Simulation summary

ScAlO3 (space group #161) | DFT (PBEsol) | c13 99.58 GPa | c33 252.0 GPa | c44 104.2 GPa | ν_VRH 0.269 | longitudinal sound velocity vl (polycrystalline) 8.957 km s⁻¹ | speed of sound (shear waves, polycrystal) 5.032 km s⁻¹ [experiment: ScAlO3 (perovskite, Pnma): longitudinal speed of sound 10.08 km/s (isotropic aggregate value), transverse speed of sound 5.72 km/s (isotropic aggregate)]
CaAgO2 (space group #123) | MACE-MPA-0 (machine-learned potential) | formation energy -1.58 eV/atom
TiRu3C (space group #221), on the lattice of ZrRu3C | optB86b-vdW | lowest Γ-point phonon frequency excluding acoustic modes (imaginary reported as negative) 76.49 cm^-1
Li4AuI2Cl (space group #10) | WC | calculated Eg (direct) 2.017 eV
double perovskite NaLa2TaO6, +0.75% shear strain between [010] and [100] | DFT (PBEsol) | energy relative to the unstrained structure 0.130 meV atom⁻¹ | σ_shear 0.406 GPa
AgLa2C3O9F (space group #187) | DFT (PBEsol) | lowest Γ-point phonon frequency excluding acoustic modes (imaginary reported as negative) 64.65 cm^-1 | orientationally averaged electronic relative permittivity εr,∞ 3.559 | orientationally averaged refractive index in the long-wavelength limit 1.887 | optical anisotropy Δn (ne − no) -0.213
TiMo5Al2C4 (space group #156) | PET-OMAD-S (machine-learned potential) | formation energy -0.24 eV/atom
SrHfNb2O8 (space group #164) | DFT (PBEsol) | mean atomic volume 16.8 Å³ per atom
ordered Ga0.2Sc0.4Al0.4N (space group #5) | HISS | speed of sound (shear waves, polycrystal) 4.475 km s⁻¹ | elastic Debye temperature θD 652.2 K
ordered Zr0.25Ti0.75C (space group #139) | r2SCAN+D3(BJ)-ATM | formation energy -0.99 eV/atom
AlNbO4 (space group I41md), +0.75% shear strain between [001] and [100] | DFT (PBEsol) (remark: without LO-TO splitting) | top zone-centre optical mode 847 cm^-1
CeCuGe (space group #194), +1.6% biaxial strain in the (0001) plane, other dimensions held | DFT (PBEsol) | magnetization M 0.31 μB/atom [experiment: unstrained CeCuGe (P63/mmc): saturation moment per atom 0.4 μB (powder, 4.2 K, magnetization to 35 T extrapolated to zero field)]
LaNiPtGa (space group #160) | r2SCAN meta-GGA | density of electronic states g(E) within roughly 0.2 eV on either side of the Fermi level 0.602 states/eV per atom
K2Li2PtO4 (space group C2/m) | DFT (PBEsol) | elastic Debye temperature θD 395.2 K
MgSc3Ru2 (space group #123) | SCAN | density of electronic states g(E) within roughly 0.2 eV on either side of the Fermi level 0.609 states/eV per atom
Cs2SrMg2S4 (space group #12), -0.8% biaxial strain in the (001) plane | r2SCAN meta-GGA | energy relative to the unstrained structure 0.779 meV atom⁻¹ | mean in-plane normal stress in the tension-positive convention -0.529 GPa
HfMoP (space group P-62m) | r2SCAN meta-GGA | mean atomic volume 15.6 Å³ per atom
TiRu2RhAl2 (space group #99) | DFT (PBEsol) | ρλ perpendicular to the c-axis 14.79 10⁻¹⁶ Ω m² | ρλ product along [001] 12.69 10⁻¹⁶ Ω m² | ν_VRH 0.276 | longitudinal sound velocity vl (polycrystalline) 6.721 km s⁻¹ | speed of sound (shear waves, polycrystal) 3.736 km s⁻¹ | elastic Debye temperature θD 519.8 K
Sr2CaBN3 (space group #123) | BEEF-vdW | formation energy -1.01 eV/atom
PtRuCuAl (space group #131) | DFT (PBEsol) | lowest Γ-point phonon frequency excluding acoustic modes (imaginary reported as negative) 77.77 cm^-1
La2AgGa3 (space group #156) | PET-OMAD-S (machine-learned potential) | lowest Γ-point phonon frequency excluding acoustic modes (imaginary reported as negative) 79.76 cm^-1
GaCl2I (space group #2), at 0.5 GPa | MACE-MPA-0+D3(BJ) (machine-learned potential) | mean atomic volume 31.1 Å³ per atom
RbLiZnS2 (space group #15) | r2SCAN+D4 | orientationally averaged electronic relative permittivity εr,∞ 4.011 | orientationally averaged refractive index in the long-wavelength limit 2.003
PdNiF6 (space group #148), +0.75% shear strain between [0001] and [11-20] | MACE-MPA-0 (machine-learned potential) (remark: without LO-TO splitting) | top zone-centre optical mode 542 cm^-1